Lattice constant c: theory against experiment

### Mo3S3I (R-3)
| source | value | notes |
|---|---|---|
| r2SCAN meta-GGA | 10.53 Å | calculated |
| expt. | 10.44 Å | - |

### MnCoSn (P63/mmc)
| source | value | notes |
|---|---|---|
| DFT (PBEsol) | 5.251 Å | calculated |
| expt. | 5.344 Å | Ni2In type, 80 K, X-ray powder diffraction |
| expt. | 5.36 Å | Ni2In type, 295 K, X-ray powder diffraction |

### HgIn2Se4 (I-4)
| source | value | notes |
|---|---|---|
| r2SCAN meta-GGA | 11.65 Å | calculated |
| BEEF-vdW | 11.85 Å | calculated |
| DFT-LDA | 11.41 Å | calculated |
| DFT (PBEsol) | 11.54 Å | calculated |
| DFT (PBE) | 11.8 Å | calculated |
| r2SCAN+D3 | 11.58 Å | calculated |
| PBE0 | 11.66 Å | calculated |
| HSE06 hybrid DFT | 11.68 Å | calculated |
| expt. | 11.8 Å | defect chalcopyrite, 298 K |
| expt. | 11.78 Å | tetragonal |

### Hf5GaSn3 (P63/mcm)
| source | value | notes |
|---|---|---|
| DFT (PBEsol) | 5.755 Å | calculated |
| expt. | 5.786 Å | single crystal, single-crystal X-ray diffraction |

### schuetteite (Hg3SO6) (P3121)
| source | value | notes |
|---|---|---|
| r2SCAN+D3(BJ) | 10.01 Å | calculated |
| expt. | 10 Å | schuetteite |

### M-type hexaferrite BaFe12O19
| source | value | notes |
|---|---|---|
| r2SCAN+rVV10 | 23.03 Å | calculated |
| r2SCAN0 | 23.03 Å | calculated |
| DFT (PBE) | 23.25 Å | calculated |
| PBE0 | 23.16 Å | calculated |
| HSE06 hybrid DFT | 23.17 Å | calculated |
| B3LYP | 23.42 Å | calculated |
| r2SCAN meta-GGA | 23.11 Å | calculated |
| DFT-LDA | 21.93 Å | calculated |
| expt. | 23.22 Å | - |
| expt. | 23.17 Å | magnetoplumbite (M-type), 298 K |
| expt. | 23.19 Å | magnetoplumbite |
| expt. | 23.2 Å | magnetoplumbite, M, 298 K |

### Mg3TeO6 (R-3)
| source | value | notes |
|---|---|---|
| DFT (PBEsol) | 10.36 Å | calculated |
| expt. | 10.315 Å | single crystal, X-ray diffraction |
| expt. | 10.316 Å | rhombohedral Mg3TeO6 type, X-ray diffraction |

### alpha-Ti3AlC2
| source | value | notes |
|---|---|---|
| DFT (PBEsol) | 18.51 Å | calculated |
| r2SCAN meta-GGA | 18.63 Å | calculated |
| r2SCANh | 18.56 Å | calculated |
| DFT (PBE) | 18.66 Å | calculated |
| HSE06 hybrid DFT | 18.53 Å | calculated |
| DFT-LDA | 18.34 Å | calculated |
| RPBE | 18.8 Å | calculated |
| SCAN | 18.59 Å | calculated |
| expt. | 18.58 Å | - |
| expt. | 18.57 Å | MAX phase |